Computed values

W3MoSe6Te2 (P3m1, No. 156), +1.5% (0001) biaxial strain, out-of-plane dimension fixed by GLLB-SC -> theoretical direct band gap 1.192 eV
InGaSb2 (Cm, No. 8), Cm ordered phase, 39% dissimilar pairs by DFT-LDA -> formation energy from the elements -0.09 eV per atom
B2 CoGa (Pm-3m, No. 221) by AM05 -> electronic DOS in a window of about ±0.2 eV centered on the Fermi energy 0.612 states/eV per atom, Fermi velocity averaged over the Fermi surface 2.753 10⁵ m/s
CuAu-ordered Ga2AsP (P-4m2) by DFT (PBEsol) -> conduction-band effective mass 0.07 m_e
CoAg (R-3m, No. 166), spin polarisation off by DFT (PBEsol) (remark: doubtful) -> electronic DOS in a window of about ±0.4 eV centered on the Fermi energy 1.906 states/eV per atom
rutile SnO2, +0.75% uniaxial deformation along [001] by revPBE -> lowest optical-branch frequency at the BZ center (negative for an imaginary mode) 57.06 cm-1
NbSiC2 (R3m) by PET-OMat-S (machine-learned potential) (remark: without LO-TO splitting) -> maximum zone-center phonon frequency (no LO-TO splitting) 702 cm-1
FeMg2TaO6 (Fm-3m, No. 225) by DFT-LDA -> magnetic moment per atom 0.10 μ_B/atom
hcp Sc (P63/mmc, No. 194), at p = 4.5 GPa by revPBE -> theoretical VBM–CBM gap 0.00 eV [experimental value: Sc (P63/mmc) at ambient pressure: band gap = 0 eV (a metal, no gap)]
InVCSn (P3m1, No. 156), at p = 2 GPa by DFT (PBE) -> theoretical VBM–CBM gap 0.00 eV
TiGeC2 (P3m1, No. 156) by DFT (PBE) -> conduction-band effective mass 0.67 m_e
NbRh3 (Pm-3m) by vdW-DF-cx -> V/N 14.4 Å³/atom [experimental value: volume = 14.43 Å³/atom (diffraction)]